According to DFT-r2SCAN, the (110) surface of YZr2Zn [P4mm, no. 99] (7.0 Å film) has a calculated band gap Eg of 0.00 eV.
According to DFT-HSE06, Cs2PdBi2 [Cmcm, no. 63] has a calculated band gap Eg of 0.98 eV.
According to DFT-HSE06, NiPtO4 [P2/m] has a calculated band gap Eg of 1.63 eV.
According to DFT-r2SCAN, Co4Pd3Pt [Cm, no. 8] has a calculated band gap Eg of 0.00 eV.
According to DFT-HSE06, the (100) surface of Pt3Au2Cu4 [C2/m, no. 12] (4.0 Å film) has a calculated band gap Eg of 0.00 eV.
At the HISS level, a (11-20)-oriented film of HfAgZn (about 9 Å thick, with Mg for the outermost Ag) shows a calculated band gap Eg of 0.00 eV.
According to r²SCAN+SOC, the (11-20) surface of RaWF6 [R-3m, no. 166] (11.4 Å film) (remark: doubtful: the gap is so narrow that the bands may be crossed or inverted) has a calculated band gap Eg of 0.05 eV.
According to DFT-HSE06, the (110) surface of Hf3MnIr2 [P4/mmm, no. 123] (6.9 Å film) has a calculated band gap Eg of 0.00 eV.
According to r²SCAN+SOC, the (110) surface of TiRh5Ga4 [P4/mmm, no. 123] (6.2 Å film) has a calculated band gap Eg of 0.00 eV.
At the vdW-DF2 level, a (001)-oriented film of RbAgS3 (about 10 Å thick (on the ordered crystal's own axes), with Se for the outermost S) shows a calculated band gap Eg of 1.48 eV.
According to DFT-HSE06, the (100) surface of TiWNi2Si2 [P2_1/m, no. 11] (12.1 Å film) has a calculated band gap Eg of 0.00 eV.
At the BLYP+SOC level, AlB2-type chromium diboride shows a calculated band gap Eg of 0.00 eV. Measurements on it find a band gap of 0 eV (a metal, no gap).
At the HISS level, Mn2Co8AlIn5 [P2/m, no. 10] shows a calculated band gap Eg of 0.00 eV.
At the DFT-HSE06 level, Ag6Al [R-3, no. 148] shows a calculated band gap Eg of 0.00 eV.
According to TASK, the (10-11) surface of Ca3N2 [P-3m1] (14.8 Å film) (remark: doubtful: the result may have an error that comes from the set-up or the analysis) has a calculated band gap Eg of 1.56 eV. Measurements on bulk Ca3N2 (α, anti-bixbyite, Ia-3) find a band gap of 1.55 eV.
According to PBEsol+DMFT, the (110) surface of Fe2Co3Pt5 [P4/mmm, no. 123] (3.8 Å film) has a calculated band gap Eg of 0.00 eV.
At the DFT-HSE06 level, CaCu2Al [P6_3/mmc, no. 194] shows a calculated band gap Eg of 0.00 eV.
According to DFT-HSE06, the (100) surface of Cs2PdS2 [Cmc2_1, no. 36] (7.4 Å film) has a calculated band gap Eg of 1.63 eV.
At the optB88-vdW level, the (101) surface of HfSb2 [I4/mcm] (4.5 Å film) shows a calculated band gap Eg of 0.00 eV.
According to DFT-HSE06, the (11-20) surface of Zr2PbC [P6_3/mmc, no. 194] (6.7 Å film) has a calculated band gap Eg of 0.00 eV.
According to LDA (VWN), BiTe2 [C2/m, no. 12] has a calculated band gap Eg of 0.24 eV.
According to DFT (LDA), MoCoGe4 [Pmc21] has a calculated band gap Eg of 0.00 eV.
At the N12 level, the (311) surface of PtIn2 [Fm-3m] (9.6 Å film) shows a calculated band gap Eg of 0.00 eV.
According to rSCAN, Sc2Zr2O7 [C2/m, no. 12] has a calculated band gap Eg of 4.90 eV.
At the DFT-PBEsol level, a (10-10)-oriented film of RhIn2 (about 13 Å thick, with Al for the outermost In) shows a calculated band gap Eg of 0.00 eV.
According to DFT-HSE06, the (110) surface of TiTaIr2 [P4/mmm, no. 123] (8.2 Å film) has a calculated band gap Eg of 0.00 eV.
According to DFT-HSE06, the (110) surface of W5Ag2 [C2/m, no. 12] (8.7 Å film) has a calculated band gap Eg of 0.00 eV.
According to HSE06+D3(BJ), BiAsSe2Te [C2/m, no. 12] has a calculated band gap Eg of 0.82 eV.
At the HSE06+D3(BJ) level, a 2D slab of Au2BrI [P4_2cm, no. 101] (4 layers) shows a calculated band gap Eg of 1.16 eV.
At the DFT-HSE06 level, the (10-10) surface of RhNiP [P-62m, no. 189] (20.4 Å film) shows a calculated band gap Eg of 0.00 eV.
According to HISS, AgCuF3 [Pnma] (remark: doubtful: the cells may differ in a second way, such as a distortion that only some of them made, so their differences needn't come from the stated change) has a calculated band gap Eg of 4.29 eV.
At the vdW-DF2 level, the (11-20) surface of CsTiO6I [P312, no. 149] (10.4 Å film) shows a calculated band gap Eg of 2.16 eV.